{"compound": "Cu₂TaTi", "space_group": "No. 225", "system": "in the TiTaMo₂ lattice", "method": "DFT (PBE)", "D(E) averaged from about 0.2 eV below to about 0.2 eV above E_F [states/eV per atom]": 1.260, "Fermi velocity averaged over the Fermi surface [10⁵ m/s]": 1.888}
{"compound": "ZnSr₂N₂", "space_group": "No. 139", "measured": "volume 19.24 Å³/atom (diffraction)", "method": "DFT (PBE)", "cell volume per atom [A^3/atom]": 19.4}
{"compound": "HfSiC₂", "space_group": "No. 156", "method": "DFT (PBEsol)", "Hill shear modulus [GPa]": 62.60, "aggregate Young's modulus Y (VRH) [GPa]": 167.6, "elastic tensor component C11 [GPa]": 288.9, "elastic tensor component C12 [GPa]": 103.4, "elastic tensor component C13 [GPa]": 133.2}
{"compound": "rock-salt CaSe", "system": "under an applied pressure of 2 GPa", "method": "MS2", "cell volume per atom [A^3/atom]": 25.2}
{"compound": "ZnO", "space_group": "No. 216", "system": "under an applied pressure of 9 GPa", "measured": "ZnO (zinc blende, F-43m) at ambient pressure: band gap 3.27 eV", "method": "revPBE+D3(BJ)", "theoretical E_g [eV]": 0.87}
{"compound": "Ga₂Hg", "space_group": "No. 225", "method": "DFT (PBEsol)", "lowest optical-branch frequency at the BZ center (negative for an imaginary mode) [1/cm]": 111.4}
{"compound": "rock-salt MgS", "space_group": "Fm-3m", "system": "-1% biaxial strain in the (001) plane", "method": "RPBE", "CBM effective mass [m_0]": 0.35}
{"compound": "Cd₃ZnSe₄", "space_group": "No. 215", "method": "Stillinger-Weber (force field)", "mixing energy relative to ZnSe and CdSe in the F-43m structure [meV/atom]": 11.02}
{"compound": "ScInN₂", "space_group": "No. 156", "method": "PET-OMAD-S (machine-learned potential)", "Hill shear modulus [GPa]": 46.85, "aggregate Young's modulus Y (VRH) [GPa]": 126.4, "elastic tensor component C11 [GPa]": 219.1, "elastic tensor component C12 [GPa]": 120.9, "elastic tensor component C13 [GPa]": 101.5, "elastic tensor component C33 [GPa]": 180.6}
{"compound": "Ru₂GeHf", "space_group": "No. 123", "method": "DFT (PBE)", "remark": "without LO-TO splitting", "ω_max(Γ) [1/cm]": 227}
{"compound": "MoNb", "space_group": "No. 221", "method": "PBEsol+SOC", "theoretical E_g [eV]": 0.00}
{"compound": "ZrHfN₂", "space_group": "No. 187", "method": "r2SCAN meta-GGA", "cell volume per atom [A^3/atom]": 11.8}